{"formula": "bismuth(III) telluride (Bi2Te3)", "sg": "R-3m", "case": "biaxial ε∥ = -1.6%, (0001) plane", "xc": "PET-OMAD-S+D3(BJ) (machine-learned potential)", "remark": "without LO-TO splitting", "highest phonon wavenumber at q = 0 (without LO–TO splitting) [1/cm]": 143, "measured": "unstrained Bi2Te3 (tetradymite, R-3m): highest zone-centre phonon 134 cm⁻¹ (Raman spectroscopy)"}
{"formula": "divanadium nitride (V2N)", "sg": "R-3m", "xc": "GGA-PBEsol", "volume per atom [Å³ per atom]": 10.3}